Computed values

* phosphorus oxynitride (space group Pna21): HSE06 calculated Eg^dir 6.72 eV
* Rb2LuInF6 (space group Fm-3m): HSE06 calculated Eg^dir 4.38 eV
* KAg3Se2 (space group C2/m): HSE06 calculated Eg^dir 0.85 eV
* RbNaP2O6 (space group P1): HSE06 calculated Eg^dir 6.89 eV
* K3ICl4 (space group P-3m1): HSE06 calculated Eg^dir 3.11 eV
* CsCu2I3 (space group Cmcm): HSE06 calculated Eg^dir 3.21 eV
* BeGa2O4 (space group P21/m): r²SCAN calculated Eg^dir 3.64 eV
* CsCuTeO3 (space group C2/m): HSE06 calculated Eg^dir 3.89 eV
* LiGa3Sb2Se2 (space group P-4m2): HSE06 calculated Eg^dir 0.71 eV
* LiCuO (space group F-43m): HSE06 calculated Eg^dir 0.40 eV
* TlAgSb2Te4 (space group C2/m): HSE06 calculated Eg^dir 0.77 eV
* CsRbPb2Br6 (space group I-42m): HSE06 calculated Eg^dir 2.45 eV
* NaMgBO3 (space group C2/c): r2SCAN+rVV10 calculated Eg^dir 4.63 eV
* Lu2O2Se (space group P-3m1): HSE06 calculated Eg^dir 3.08 eV, crystallographic density Dx 9.37 g cm⁻³
* SrInAsO (space group R3m): HSE06 calculated Eg^dir 1.57 eV
* Cs4CuAgP2 (space group C2/m): r²SCAN calculated Eg^dir 1.26 eV
* samarium niobate (space group P21/c): HSE06 (remark: 4f levels left out) calculated Eg^dir 4.93 eV [experimental value: SmNbO4 (monoclinic fergusonite, C2/c): band gap = 4.95 eV (powder, UV-vis diffuse reflectance)]
* Bi2GeTe4 (space group R-3m): HSE06 calculated Eg^dir 0.90 eV [experimental value: band gap = 0.19 eV (trigonal)]
* TlNbOF4 (space group C2): HSE06 calculated Eg^dir 5.14 eV, calculated SOC-corrected band gap 5.07 eV
* cooperite (platinum(II) sulfide): HSE06 calculated Eg^dir 1.78 eV [experimental value: band gap = 0.64 eV (thermal gap)]
* SiS2 (space group P21/c): HSE06 calculated Eg^dir 4.29 eV
* Tl2BiF5 (space group Amm2): HSE06 calculated Eg^dir 3.84 eV
* AsOCl (space group P21): HSE06 calculated Eg^dir 3.93 eV
* NdPaO4 (space group P4/mmm): HSE06 (remark: 4f levels left out) calculated Eg^dir 4.05 eV